Simulation summary

When Au3Zn (Cmce) is measured, the volume is 16.26 Å³/atom (diffraction). Au3Zn in P4/mmm, No. 123 was studied in HISS, where its average volume per atom equals 16.6 A^3/atom.
MgGa2SiN4 in Pmm2, No. 25 was studied in DFT (LDA), where its average volume per atom equals 10.8 A^3/atom.
AcGaF6 in R-3m, No. 166 was studied in DFT-PBEsol, where its average volume per atom equals 12.7 A^3/atom.
In experiments on Lu2O3 (I213), the volume is 14.02 Å³/atom (diffraction). Within DFT-PBEsol, monoclinic Lu2O3 is found to have an average volume per atom of 12.7 A^3/atom.
Within SCAN+rVV10, TiNbAu in P4/nmm, No. 129 (external pressure of 4 GPa) is found to have an average volume per atom of 16.5 A^3/atom.
Within HSE06+D3(BJ), TiPtS2Se2 in P3m1, No. 156 (-1% uniaxial deformation along [1-100]) is found to have an average volume per atom of 19.2 A^3/atom.
In experiments on MgSiO3 (Pbca) at ambient pressure, the volume is 10.42 Å³/atom (diffraction). Within DFT-HSE06, HP-clinoenstatite MgSiO3 (external pressure of 8 GPa) is found to have an average volume per atom of 9.6 A^3/atom.
Within DFT-PBEsol, Al2SiS in I-42d, No. 122 (-1% uniaxial deformation along [100]) is found to have an average volume per atom of 21.5 A^3/atom.